LiFeP2O7 (lithium iron(III) pyrophosphate) in P2_1, -1% uniaxial strain along [001] by DFT (PBE) (remark: not the ground state) -> largest atomic spin magnetic moment 4.079 μB, energy relative to the unstrained structure 0.429 meV atom⁻¹, tension-positive uniaxial stress -0.981 GPa [lab value: unstrained LiFeP2O7 (P21): ordered moment = 4.6 μB (for Fe, at 1.5 K)]